Formula & Space group & Case & Functional & Remark & Result & observed \\
\hline
HfTi2O & Cmmm & - & Meep, on r2SCAN & - & photomask dense-line image contrast 93.4 %; two-pitch best-focus delta of the mask 11.2 nm & - \\
Ta$_{9}$MnFe$_{10}$Sb$_{10}$ & Pmm2 & - & r²SCAN & - & compression modulus 167 GPa & - \\
PbSb4Te4 & P-3m1 & - & r²SCAN & - & compression modulus 28 GPa & - \\
MoTc$_{2}$Si & P4$_{2}$/mmc & (102) facet & r²SCAN & - & E$_{surf}$ 2.26 J m⁻² & - \\
V3MoN4 & P63/mmc & - & r²SCAN & - & density ρ 7.02 g/cm³; energy relative to competing phases 51 meV atom⁻¹; E$_{coh}$ per atom 5.96 eV atom⁻¹; N(E$_{F}$) 0.32 per eV per atom & - \\
AgZn$_{2}$GaTe$_{4}$ & I$\bar{4}$2m & temperature: 300 & Boltzmann equation in r2SCAN & - & average lattice thermal conductivity at 300 K from the Boltzmann transport equation with r2SCAN 4.51 W/(m K); minimum principal component of κ$_{ph}$(300 K) from the BTE at the r²SCAN level 4.31 W/(m K); max-to-min anisotropy ratio of the phonon thermal conductivity at 300 K from r²SCAN BTE calculations 1.07; average relative linewidth ⟨Γ/ω⟩ at 300 K from the r2SCAN phonon Boltzmann equation 1.42 %; r2SCAN BTE coherent share of κ$_{lat}$ at 300 K 1.92 % & - \\
ordered RuSe$_{1.5}$S$_{0.5}$ & R$\bar{3}$ & - & HSE & - & calculated bandgap 1.24 eV & - \\
NbTe$_{3}$I & C2/c & (010) facet & r2SCAN+rVV10 & - & E$_{surf}$ 0.12 J m⁻² & - \\
Li$_{3}$AgPb$_{2}$Te$_{4}$ & P3m1 & - & r²SCAN & - & minimum vertical gap E$_{g}$,dir of the model's initial r²SCAN bands 1.50 eV & - \\
CoSbSe & Pbca & - & r²SCAN & - & V/N 18.3 Å3/atom & - \\
Cu$_{7}$MgGe$_{8}$O$_{24}$ & P2/m & temperature: 300 & r²SCAN & - & r2SCAN BTE 4ph share of heat-carrying phonon scattering at T = 300 K 25.2 %; phonon mean free path at which the normalized cumulative κ$_{L}$ reaches 0.5 (BTE with r2SCAN, T = 300 K) 3.3 nm & - \\
WRuP & Pnma & - & r²SCAN & - & reflectivity at 58.4 nm (TDDFT) 43.0 %; reflectivity at 30.4 nm (TDDFT) 0.46 %; attenuation length at a wavelength of 58.4 nm from time-dependent DFT 5.6 nm; attenuation length at a wavelength of 30.4 nm from time-dependent DFT 19.1 nm & - \\
B4Co7Zn(1 0 0) slab & Amm2 & - & r²SCAN & - & E$_{surf}$ 2.54 J m⁻² & - \\
PdSe$_{2}$ (palladium diselenide) & Pnnm & - & r²SCAN & - & V/N 23.4 Å3/atom & PdSe2 (Pbca): volume = 21.20 Å³/atom (diffraction) \\
Te5S & C2 & - & HSE & - & calculated direct gap E$_{g}$^dir 1.62 eV; density ρ 5.22 g/cm³; energy relative to competing phases 26 meV atom⁻¹ & - \\
Ti2Nb3W5Si8N22 & P-6m2 & - & r2SCAN, for the best-conducting or the mean polarisation & above a zero of ε1 at 1.44 eV that is too damped to count & lowest plasmon excitation energy (polarization-averaged or polarized along the best-conducting direction) 16.78 eV & - \\